First-principles data

formula; symmetry; case; method; remark; result; observed
transjordanite (Ni2P); -; -; DFT (PBEsol); -; electronic DOS in a window of about ±0.4 eV centered on the Fermi energy 0.526 states/eV per atom; -
trigonal ordered InAs0.5Sb0.5; P3m1, trigonal; (11-20) surface, 4.4 Å film; hybrid DFT (HSE06); -; calculated band-gap energy 2.19 eV; InAs0.5Sb0.5 (alloy, zinc blende, F-43m): band gap 0.11 eV (film, 5 K, magneto-infrared transmission)
trigonal BaSrMnSnO6; P3m1, trigonal; -; SevenNet-l3i5 (machine-learned potential); doubtful: the cell and its end members may not have kept one structure; energy relative to the composition-weighted average of Ba2MnSnO6 and Sr2MnSnO6 in their P-3m1 forms 5.085 meV atom⁻¹; -
fergusonite YNbO4; -; (110) surface, 9.5 Å film; HSE06@PBE; -; IP 6.47 eV; -
trigonal ordered Sn0.75Ge0.25Se2; P-3m1, trigonal; 2D form, 2 layers; PBE+D3(BJ); -; IP 5.83 eV; -
trigonal FeGa2S4; P-3m1, trigonal; 2D form, 2 layers; rev-vdW-DF2; -; magnetization M 0.54 μB per atom; -
hexagonal WVS4; P-6m2, hexagonal; neutral H interstitial (H(i)), 24-atom cell; DFT (PBE); -; "electronic DOS in a window of about ±0.4 eV centered on the Fermi energy 0.274 states/eV per atom; spin polarisation in the vicinity of the Fermi level -5.28 %; net μ_spin per cell 0.883 Bohr magnetons; highest spin magnetic moment among all atomic sites 0.268 Bohr magnetons"; -
orthorhombic ordered Ge0.5Si0.5O2; Cmmm, orthorhombic; -; DFT (PBEsol); -; "cell length a 6.064 Å; b-axis length 6.130 Å; unit-cell parameter c 2.782 Å"; -